DFT results

Crystal, Symmetry, System, Theory, Remark, Result, experiment
ferberite (ferrous tungstate), -, +2.25% biaxial strain in the (001) plane, HSE06, -, net moment 0.67 μB per atom, -
TiVCr2N4, Pmm2, at 4.5 GPa, r²SCAN, doubtful, net moment 0.39 μB per atom, -
MgRb2Br2Cl2, I4/mmm, -, PET-MAD-S 1.6 (machine-learned potential), -, volume 30.8 Å³ per atom, -
tungsten(IV) selenide, P-6m2, -, HSE06+D3, -, volume 22.0 Å³ per atom, WSe2 (P63/mmc): volume 20.26 Å³/atom (diffraction)
Sn2Ta2La, I4/mmm, -, PBEsol, -, energy of formation -0.27 eV per atom, -
BaSb5O8, P4/m, -, r2SCAN+D3(BJ), -, volume 16.6 Å³ per atom, -
W4Ru3Co, I4/mmm, -, PBEsol, -, calculated band gap 0.00 eV, -
perovskite yttrium orthoscandate, -, "+1.5% uniaxial strain along [100], other dimensions held", r²SCAN, -, mean distance to the nearest neighbour 2.129 Å; shortest distance from Sc to its first shell of neighbours 2.095 Å; longest distance from Sc to its first shell of neighbours 2.132 Å, -
Zn3LiKO4, Cm, +1.5% biaxial strain in the (001) plane, r²SCAN, -, lattice constant a 11.70 Å; lattice constant b 3.371 Å; lattice constant c 8.083 Å; density 4.543 g/cm³; mean distance to the nearest neighbour 2.033 Å; shortest distance from K to its first shell of neighbours 2.812 Å, -
SnZnAu2S4, I-42m, on the lattice of Ag2ZnSnS4, AK13, -, calculated smallest direct gap 0.291 eV, -
Ni4Fe5Si3, Imm2, Imm2 order with 50% unlike pairs, r²SCAN, -, density of states within about 0.4 eV of the Fermi level 0.565 states/eV per atom; spin polarisation near the Fermi level -28.65 %; largest spin moment on one atom 2.685 μB, -
Tl5Ag, I4/mcm, -, TM, -, density of states within about 0.4 eV of the Fermi level 0.432 states/eV per atom, -
Zn3Mg3S2Se4, P3m1, -, PBEsol, -, mean electron mass 0.15 electron masses, -
α-magnesium pyrovanadate, P21/c, -2% uniaxial strain along [010], PBEsol, -, "energy relative to the unstrained cell 1.983 meV/atom; uniaxial stress, positive in tension -2.696 GPa", -
NiVSi3, Cmmm, -, r2SCAN+rVV10, -, volume 14.1 Å³ per atom, -
ordered SrRhGe0.5Si0.5, P4mm, -, AM05, -, density of states within about 0.2 eV of the Fermi level 0.517 states/eV per atom, -
Ga2ZnY9, Cmmm, -, optPBE-vdW, -, density of states within about 0.4 eV of the Fermi level 1.191 states/eV per atom, -
CuCo7, Fm-3m, -, PBEsol+DMFT, -, largest lasting moment of a d shell in the paramagnet 0.915 μB; largest instantaneous moment of a d shell 1.643 μB; mass enhancement of the quasiparticles 2.627, -
ordered InSbSe1.5Te1.5, Imm2, -, PBEsol, doubtful: it relaxed to a cell whose proportions differ from the given one's by over 8%, volume 27.4 Å³ per atom, -
C5H5N3O, P-1, -, LDA, doubtful, hole mass (harmonic mean over directions) 2.312 m_e, -
BiSn2Ni3, Cmcm, -, BEEF-vdW, -, density of states within about 0.4 eV of the Fermi level 0.564 states/eV per atom, -
CuUP2, I4/mmm, "+4.5% biaxial strain in the (001) plane, other dimensions held", AM05, -, density of states within about 0.2 eV of the Fermi level 1.653 states/eV per atom; spin polarisation near the Fermi level 76.21 %; largest spin moment on one atom 1.634 μB, -
CuCrZr, P4/nmm, -, r²SCAN, not the ground state; doubtful, density 7.512 g/cm³; mean distance to the nearest neighbour 2.601 Å; lattice constant a 2.963 Å; lattice constant c 10.41 Å; mean distance from the Cr site to its 8 nearest neighbours 2.475 Å, -
ZnPb3S4, P-43m, on the lattice of Pb3ZnSe4, PBEsol, -, onset of strong absorption (10 per μm) 1.786 eV; reflectance at 589 nm 30.57 %; refractive index at 589 nm 3.266; extinction coefficient at 589 nm 0.785; refractive index at 193 nm 1.209; extinction coefficient at 193 nm 1.522, -